- Ca₂N (calcium subnitride) (Fd3̄m): DFT-r2SCAN volume 23 Å^3/atom; vs observed: Ca2N (R-3m): volume 24.02 Å³/atom (298 K, diffraction)
- HgNiF₆ (R3̄m): DFT-r2SCAN volume 12 Å^3/atom
- Ra2YNbO6 (Fm-3m): DFT-r2SCAN volume 16 Å^3/atom
- Ba₇B₁₆O₃₁ (C2): DFT-r2SCAN volume 14 Å^3/atom
- Pd₂Al (Pnma): rev-vdW-DF2 volume 14 Å^3/atom
- YMgRh₄ (F4̄3m): DFT-r2SCAN volume 17 Å^3/atom
- Be₂(BO₃)F (R32): r2SCAN+rVV10 volume 10 Å^3/atom; vs observed: Be2(BO3)F (C2/c): volume 10.13 Å³/atom (diffraction)
- LiPdCu2 (P4/mmm): DFT-r2SCAN volume 12 Å^3/atom
- double perovskite Cs₂AgAuCl₆ (I4/mmm): r2SCAN+rVV10 volume 28 Å^3/atom; vs observed: volume 29.98 Å³/atom (diffraction)
- Na3LuF6 (Pm): r2SCAN+rVV10 volume 13 Å^3/atom
- CaTl₂ (P6₃/mmc): r2SCAN+rVV10 volume 28 Å^3/atom
- ZrAsS (Immm): DFT-r2SCAN volume 19 Å^3/atom
- MnBr₃ (manganese(III) bromide) (R3): r2SCAN+rVV10 volume 27 Å^3/atom
- NaNi₂As₂ (R3̄): r2SCAN+rVV10 volume 20 Å^3/atom
- Zr₂GeWN₆ (R3): DFT-r2SCAN volume 13 Å^3/atom
- Ba2TaSbO6 (R3): DFT-HSE06 volume 16 Å^3/atom